Computed values

PBE+D3(BJ) gives TaWS4 (P-6m2, hexagonal) (+1.6% uniaxial strain along [11-20], other dimensions held) a mean distance to the nearest neighbour of 2.436 Å, a shortest distance from W to its first shell of neighbours of 2.421 Å and a longest distance from W to its first shell of neighbours of 2.432 Å.
PBEsol gives Cr3Pt (P63/mmc, hexagonal) a density of states within about 0.2 eV of the Fermi level of 1.228 states/eV per atom.
PET-OMat-S (machine-learned potential) predicts that HgGaTe2 (R-3m, rhombohedral) has an elastic constant C44 of 8.10 GPa, a Poisson's ratio (Hill average) of 0.375, a longitudinal speed of sound in a polycrystal of 2.780 km/s, a transverse speed of sound in a polycrystal of 1.244 km/s and an elastic Debye temperature of 138.2 K.
PBEsol gives ordered SrGa1.5Al2.5 (P2, monoclinic) (at 3 GPa) a longest distance from Sr to its first shell of neighbours of 3.530 Å and a change in volume of -4.589 %.
PBE gives MnFe2Ni3 (C2/m) a magnetic moment of 1.53 μB per atom.
PBEsol predicts that GaAlAsSb (R3m, rhombohedral) (+4.5% shear strain between [0001] and [1-100]) has an energy relative to the unstrained cell of 4.637 meV/atom and a shear stress of 1.257 GPa.
PET-OMat-S (machine-learned potential) predicts that YFe3 (R-3m, rhombohedral) (-1% biaxial strain in the (0001) plane) has a volume of 14.9 Å³ per atom.
PBEsol predicts that Fe3Mn6GeSi2 (P-3m1, trigonal) (-2.25% biaxial strain in the (0001) plane, other dimensions held) has a mean distance to the nearest neighbour of 2.358 Å, a shortest distance from Mn to its first shell of neighbours of 2.354 Å and a longest distance from Mn to its first shell of neighbours of 2.790 Å.
PBE predicts that Ni3Al (Pm-3m, cubic) (on the lattice of Ni3Sb) has a density of states within about 0.2 eV of the Fermi level of 0.958 states/eV per atom, a mean Fermi velocity of 2.223 10⁵ m/s, a spin polarisation near the Fermi level of -55.82 % and a largest spin moment on one atom of 0.299 μB. Experimentally, unstrained Ni3Al (cubic Cu3Au type (L1_2), Pm-3m) has an ordered moment of 0.075 μB (for Ni, magnetisation).
PBEsol gives In4NPAs2 (P-42m, tetragonal) (at 2 GPa) a lattice constant a of 5.693 Å, a lattice constant c of 5.715 Å, a density of 5.864 g/cm³, a mean distance to the nearest neighbour of 2.349 Å, a shortest distance from P to its first shell of neighbours of 2.526 Å and a longest distance from P to its first shell of neighbours of 2.526 Å.
r²SCAN gives PdAuSn8 (C222) a formation energy of -0.06 eV per atom.
WC gives TaAl (Cmmm, orthorhombic) (remark: doubtful) a mean Fermi velocity of 5.696 10⁵ m/s.
PET-OMat-S (machine-learned potential) gives AlInPAs (R3m, rhombohedral) (-0.8% biaxial strain in the (11-20) plane) an energy relative to the unstrained cell of 1.247 meV/atom and a mean in-plane stress, positive in tension of -1.029 GPa.
rev-vdW-DF2 predicts that Ga2NP (P-3m1, trigonal) (on the lattice of Al2NP) has a density of states within about 0.2 eV of the Fermi level of 0.293 states/eV per atom and a mean Fermi velocity of 10.05 10⁵ m/s.
BLYP predicts that TiSn2SiO8 (P-1) has a hole mass (harmonic mean over directions) of 1.768 m_e.
PBEsol predicts that LiTaO3 (Cmcm, orthorhombic) has a lowest optical phonon at the zone centre (negative if imaginary) of 66.22 cm⁻¹ and a mean electronic relative permittivity of 3.262. In the lab, LiTaO3 (R3c) shows an electronic permittivity of 4.527 (single crystal, along c, 300 K, polarized infrared reflectivity).
LDA gives CuZnInSb2 (Pmmm, orthorhombic) (at 1.5 GPa) a theoretical band gap of 0.00 eV.
PBE gives ScNbVMo (Pm, monoclinic) (+2.25% uniaxial strain along [100]) a lattice constant a of 2.890 Å, a density of 6.890 g/cm³, a mean distance to the nearest neighbour of 2.690 Å, a shortest distance from Sc to its first shell of neighbours of 2.774 Å and a mean transverse strain of -0.824 %.
rev-vdW-DF2 predicts that SnOS (P3m1, trigonal) has a volume of 17.9 Å³ per atom.
PET-OMat-S (machine-learned potential) gives CdCo2O3 (I-4m2) (remark: not the ground state) a volume of 13.7 Å³ per atom.
PET-OMAD-S (machine-learned potential) gives Y3Sc2GaN6 (P3m1, trigonal) a shear modulus (Hill average) of 93.18 GPa, a Young's modulus (Hill average) of 238.4 GPa, an elastic constant C11 of 325.9 GPa, an elastic constant C12 of 126.1 GPa, an elastic constant C13 of 90.12 GPa and an elastic constant C33 of 355.1 GPa.
PBE predicts that ordered Cd0.5Hg0.5Te (P3m1, trigonal) (-0.5% uniaxial strain along [11-20]) (remark: without LO-TO splitting) has a highest zone-center phonon of 133 cm⁻¹.
PBE+U predicts that LiMnBO3 (P-6) has a magnetic moment of 0.28 μB per atom.
AM05 gives Cu2CdSnTe2S2 (Fmm2) (+3% biaxial strain in the (001) plane) an energy relative to the unstrained cell of 8.019 meV/atom and a mean in-plane stress, positive in tension of 1.740 GPa.